First-principles data

HfNb7N8 [P2/m] by DFT (PBEsol) → formation energy -1.3 eV/atom
tetragonal HfCd [P4/nmm, tetragonal] by LAK → formation energy 0.0 eV/atom
antifluorite Mg2Ge [Fm-3m] by DFT (PBEsol) → formation energy -0.3 eV/atom [measured: formation enthalpy -120 kJ/mol (most negative of the published measurements)]
monoclinic Cs4Fe2S5 [Cm, monoclinic] by DFT (r2SCAN) (remark: not the ground state; doubtful: it includes the strain energy of another functional's geometry) → formation energy -0.9 eV/atom
tetragonal ordered Zr0.75Ti0.25O2 [P4/mmm, tetragonal] by DFT-LDA → formation energy -3.6 eV/atom
trigonal ordered Sn0.5Ge0.5 [P3m1, trigonal] by DFT (PBEsol) → formation energy 0.1 eV/atom
tetragonal RhPtAl2 [P4/mmm, tetragonal] by PW91 (remark: doubtful: it includes the strain energy of another functional's geometry) → formation energy -1.0 eV/atom
monoclinic NaCu3Ru2S6 [C2/m, monoclinic] by rev-vdW-DF2 → formation energy -0.4 eV/atom
sulphotsumoite (Bi3Te2S) by DFT (PBE) (remark: doubtful: it includes the strain energy of another functional's geometry) → formation energy -0.2 eV/atom
rhombohedral PbCdSe2 [R-3m, rhombohedral] by revTPSS (remark: doubtful: it includes the strain energy of another functional's geometry) → formation energy -0.5 eV/atom
Re2S3Se [P3m1] by rev-vdW-DF2 → formation energy -0.3 eV/atom
rutile TaO2 [P42/mnm] by DFT (PBE) → formation energy -2.6 eV/atom